Computed values

With r²SCAN, we obtain for ZnAgAsO4 in No. 63 an atomic volume of 12.1 Å³/atom.
With PET-OMat-S+D3(BJ) (machine-learned potential), we obtain for Hg7S2Se2Te3 in R3m an atomic volume of 30.8 Å³/atom.
With HSE, we obtain for Ag2TeI4 in I4/m (-0.8% biaxial strain in the (100) plane) an atomic volume of 39.1 Å³/atom.
With SG4, we obtain for Pb3ZnSnTe5 in No. 160 an atomic volume of 30.2 Å³/atom.
With PET-OMat-S (machine-learned potential), we obtain for SrHg in Pm-3m an atomic volume of 32.3 Å³/atom. When SrHg (Pm-3m) is measured, the volume is 30.16 Å³/atom (diffraction).
With DFT-LDA, we obtain for Sc3C in No. 166 an atomic volume of 18.4 Å³/atom.
Calculations on Cd4SSe3 in No. 31 (under 6 GPa pressure) with GGA-PBEsol yield an atomic volume of 24.9 Å³/atom.
With HSE, we obtain for Ti4SiC2S in No. 187 an atomic volume of 12.4 Å³/atom.
With PET-OMAD-S (machine-learned potential), we obtain for Ca2SeTe in No. 123 an atomic volume of 28.3 Å³/atom.
With MS2, we obtain for trigonal barium silicide in No. 164 (under 2 GPa pressure) an atomic volume of 24.4 Å³/atom. When BaSi2 (P-3m1) at ambient pressure is measured, the volume is 25.20 Å³/atom (diffraction).
With r2SCAN+rVV10, we obtain for Nb2Pd in Fmmm (+0.5% biaxial strain in the (100) plane) an atomic volume of 16.7 Å³/atom.
With GGA-PBEsol, we obtain for In4Al2N3Sb3 in No. 156 an atomic volume of 22.2 Å³/atom.